Q: What does r2SCAN give for Co2Al2Si [P-3m1] (-2% uniaxial strain along [0001])?
A: The average volume per atom is 13 A^3/atom.

Q: What does r2SCAN give for AlSr3PO3 [P63/mmc, No. 194]?
A: The average volume per atom is 22 A^3/atom.

Task: estimate the PBEsol result for intermetallic CaCu4In [F-43m, No. 216] (under uniaxial strain of -1.5% in the [001] direction).
Answer: average volume per atom 15 A^3/atom

Q: What does PET-OMAD-S (machine-learned potential) give for intermetallic MgCd3 [Pm-3m, No. 221]?
A: The average volume per atom is 21 A^3/atom.
Experiment gives MgCd3 (P63/mmc) a volume of 21.22 Å³/atom (diffraction).

Task: estimate the r2SCAN result for TiCu4Al [Cmmm].
Answer: average volume per atom 13 A^3/atom

Q: What does SevenNet-l3i5 (machine-learned potential) give for intermetallic YMn2Sn2 [Fmmm, No. 69]?
A: The average volume per atom is 21 A^3/atom.

Q: What does r2SCAN give for intermetallic Au3Ga [Pm-3m, No. 221]?
A: The average volume per atom is 17 A^3/atom.

Q: What does PET-OMat-S (machine-learned potential) give for Nb2Mo2CN3 [Pmm2, No. 25]?
A: The average volume per atom is 11 A^3/atom.